First-principles data

L10 NiFe by GGA-PBEsol => magnetization M 1.60 μ_B/atom [observed: NiFe (alloy, Fm-3m): saturation moment per atom = 1.64 μB (magnetic induction)]
rubidium lanthanum thallium bromide (RbLaTl2Br6) in #146, selenium-for-bromine substitution (Se_Br) (2-fold site), 16.7% Se doping by CAM-B3LYP (remark: doubtful) => theoretical max. energy gap near EF 4.094 eV
Hf2Ta5NbC8 in R3m by r²SCAN => near-Fermi-level density of states (DOS, window half-width ≈ 0.4 eV) 0.270 states/eV per atom
(10-10) intermetallic Sc2Pd4ZnIn surface in #166, film 6.5 angstroms in thickness by GAM => E_vac − EF 3.60 eV
intermetallic Ba7Sr4Ca, (10-10) surface slab, thickness ≈ 12 Å, indices referred to the ordered cell, Eu substituted for the outermost Ba by GGA-PBEsol => magnetization M 1.32 μ_B/atom
AlGa2N2As in #156, cadmium-for-aluminum substitution (Cd_Al) (3-fold site), on 1 of 6 sublattice sites by vdW-DF2 (remark: doubtful: it includes the strain energy of another functional's geometry) => substitution energy E_sub 0.81 eV
indium gallium aluminum oxide (InGa2AlO6) in #148, neutral aluminum vacancy defect (Vac_Al), simulation box of 40 atoms by TM => theoretical max. energy gap near EF 2.537 eV, theoretical occupied-unoccupied gap 0.045 eV
intermetallic LiLaPd in #189 by GGA-PBEsol => near-Fermi-level density of states (DOS, window half-width ≈ 0.4 eV) 0.607 states/eV per atom
TiPdGe in P31m by r2SCAN+SOC (remark: doubtful: the average over energy may be far from the value at the Fermi level itself, and can even change the other way) => near-Fermi-level density of states (DOS, window half-width ≈ 0.4 eV) 0.579 states/eV per atom
SnGe5Se5Te in P3m1, In substituting for Sn, 1 in 4 by DFT-LDA (remark: doubtful: it includes the strain energy of another functional's geometry) => substitution energy E_sub 0.12 eV
Ba4Sr4Ca5 in P-1 by optPBE-vdW => near-Fermi-level density of states (DOS, window half-width ≈ 0.4 eV) 1.592 states/eV per atom
intermetallic Hf4PdCu in #123, neutral palladium vacancy defect (Vac_Pd), 54-atom cell, μi = μi(pure element) by PET-OMAD-S (machine-learned potential) => formation energy 2.23 eV
scandium aluminum silicide (ScAl2Si) in #123, indium-for-aluminum substitution (In_Al), on 1 of 16 sublattice sites by DFT-LDA (remark: doubtful: it includes the strain energy of another functional's geometry) => substitution energy E_sub 0.44 eV
zirconium oxide (Zr3O2) in #167, (10-11) surface, film 11.5 angstroms in thickness by r2SCAN+D3(BJ) => E_vac − EF 2.92 eV
niobium tungsten oxide (NbWO4) in #109, (110) surface, film 9.8 angstroms in thickness by r2SCAN+rVV10 => E_vac − EF 5.03 eV
barium yttrium zinc germanide (BaYZn2Ge2) in #194, neutral hydrogen interstitial (H_i), simulation box of 36 atoms by HSE => near-Fermi-level density of states (DOS, window half-width ≈ 0.4 eV) 0.396 states/eV per atom